Q: What does HSEsol give for a two-dimensional crystal of ordered Mo₀.₅W₀.₅S₂?
A: The electron affinity (EA) is 4.08 eV.

Q: What does r²SCAN+D4 give for a sheet of Bi2Sb2Se3Te3 (C2/m) (1 layer)?
A: The electron affinity (EA) is 4.54 eV.

Q: What does GGA-PBEsol give for the (112̄0) face of HPSr₂ (P3m1, No. 156) (8.8 Å thick layer)?
A: The electron affinity (EA) is 1.96 eV.

Task: estimate the vdW-DF-cx result for a sheet of WMoS3Se (Cm) (1 layer) (remark: doubtful).
Answer: electron affinity (EA) 4.41 eV

Q: What does HSE give for the (0001) surface of β-Si3N4 (P63/m) (4.4 Å film)?
A: The electron affinity (EA) is 4.24 eV.
As measured, Si3N4 (amorphous) has an electron affinity of 2.1 eV.

Q: What does GGA-PBEsol give for a two-dimensional crystal of Br₂CrGaS₂ (Pmm2, No. 25) (number of layers: 2)?
A: The electron affinity (EA) is 5.49 eV.

Task: estimate the LDA result for a two-dimensional crystal of α-germanium selenide (Pnma, No. 62) (1-layer).
Answer: electron affinity (EA) 3.70 eV
Measurements on GeSe (Pnma) find an electron affinity of 4.27 eV (ionisation energy less the band gap).

Q: What does HSE06@PBE give for the (112̄0) face of ordered Al₀.₅Ga₀.₅P (P3m1, No. 156) (7.8 Å thick layer)?
A: The electron affinity (EA) is 3.51 eV.

Q: What does PBE+D3 give for the (112̄0) face of rhombohedral perovskite cesium germanium tribromide (16.0 Å thick layer)?
A: The electron affinity (EA) is 3.51 eV.

Q: What does MS2 give for the (100) surface of NaTaO3 (Cmcm) (10.8 Å film)?
A: The electron affinity (EA) is 3.56 eV.

Task: estimate the GGA-PBEsol result for the (11-20) surface of Ga2Al3As5 (Cm) (4.0 Å film).
Answer: electron affinity (EA) 3.78 eV

Task: estimate the r²SCAN+rVV10 result for a two-dimensional crystal of PtS₄Sn (C2/m, No. 12) (1-layer).
Answer: electron affinity (EA) 4.96 eV